Computed values

According to derived from HSE06, and from the study of doping limits (r2SCAN, against HSE06's band edges), α-BaZn2As2 [Pnma] has an energy span from the hole-doping limit to the electron-doping limit of 1.67 eV.
At the r²SCAN level, Ho2Pd2Pb [Cmmm] (remark: 4f moments left out) shows a net magnetic moment μ of 0.00 Bohr magnetons per atom.
According to r²SCAN, MoPd3 [R-3m] has a modulus of elasticity in shear of 55 GPa and a modulus of elasticity of 151 GPa.
At the r²SCAN level, Rh6CuGa5(010) [Cmmm] shows an E_vac − EF of 4.82 eV.
At the r²SCAN level, SrY2Se4 [Pnma] shows an electronic part of the relative permittivity at the r²SCAN level of 6.21.
At the r2SCAN+rVV10 level, CaNb2O6 [Fm-3m] shows a compression modulus of 211 GPa.
According to r²SCAN, Mg16Cr7N24Se [Pm] has a crystal density of 3.42 g cm⁻³, an energy above the lowest-energy combination of other phases of 92 meV per atom and an energy of cohesion of 4.30 eV/atom.
At the r²SCAN level, a dilute P solute in Nb4AlC2 [Cmcm] shows a ΔH_sol(P on C site) of -0.67 eV, a solution energy of P on the C site at saturation of 1.54 eV and a misfit volume of substitutional phosphorus on the carbon sublattice of 10.7 Å3.
At the r2SCAN+rVV10 level, LiCuCl4 [P21/c] shows a computed energy band gap of 0.72 eV.
At the r²SCAN level, the (013) surface of KBi4Cu3W8O32 [P-1] shows a surface energy per unit area of 0.43 J m⁻².
At the a search for surface states (r2SCAN+rVV10) level, PbS2 [I4/mcm] (remark: a narrow gap among heavy atoms, without spin-orbit coupling) shows a computed in-gap extent of unoccupied surface states below the bulk CBM of 0.00 eV, a computed extension of filled surface states into the gap from the valence band edge of 0.00 eV and a computed part of the energy gap Eg taken up by surface states of 0.00 eV.
In the lab, Al5C3N (P63mc) shows a volume of 11.22 Å³/atom (diffraction). According to r2SCAN+rVV10, Al5C3N [P63mc] has a volume per atom of 11.2 A^3/atom.
At the the study of adsorption in HSE06 (starting from r2SCAN's structures) level, Mg3NiO4(100) [I4/mmm] shows a H2O adsorption energy (HSE06) of -0.47 eV, a NH3 adsorption energy (HSE06) of -0.47 eV and a H2O adsorption energy minus NH3 adsorption energy with the HSE06 hybrid functional of 0.00 eV.
At the LDA level, the (11-20) surface of AlB2-type ZrB2 [P6/mmm] shows a surface energy per unit area of 4.01 J m⁻².
According to full matrix elements in PBEsol, on HSE06's bands, Mg2HgZnS4 [I-42m] (carriers: electrons) has an electron mobility calculated with full electron–phonon matrix elements of 230 cm2/V·s.
According to r²SCAN, interstitial He in Rh2WO6 [P42/mnm] (remark: in a cell of 18 atoms) has a He binding energy (one added atom) of -1.58 eV and a partial atomic volume of a single added He atom of 2.1 Å3.
According to the study of a defect (r2SCAN, against HSE06's band edges, with one trapped carrier's self-interaction removed), an interstitial Na atom (Na_i) in thoreaulite (SnTa2O6) has a ΔEf of the defect at midgap under optimal growth conditions for its formation of 1.96 eV and a Na_i formation energy (EF at midgap, elemental Na reference) of -0.20 eV.
At the r²SCAN level, Sr2CdO3(001) [Cmcm] shows a surface energy per unit area of 0.52 J m⁻².
At the r²SCAN level, manganese orthovanadate [Cmce] shows a modulus of elasticity in shear of 50 GPa and a modulus of elasticity of 131 GPa.
According to r²SCAN, Y2Si3 [Imm2] has a modulus of elasticity in shear of 46 GPa and a modulus of elasticity of 117 GPa.
According to r²SCAN, Rh34SiS30 [Pm-3m] (no spin) has an E_f of -0.54 eV/atom.
According to r2SCAN+rVV10, the (0001) surface of LiBC [P63/mmc] (atoms: as cut) has a depth of the valence band maximum below the vacuum level in semilocal DFT of 2.79 eV and a depth of the conduction band minimum below the vacuum level in semilocal DFT of 1.72 eV.
At the r²SCAN level, Tl7S5 [C2/m] shows an E_f of -0.33 eV/atom.
In the lab, CaMg2N2 (P-3m1) shows a band gap of 3.2 eV (trigonal P-3m1, powder, 300 K, diffuse reflectance). According to HSE, calcium magnesium nitride [P-3m1] has a computed energy band gap of 3.28 eV.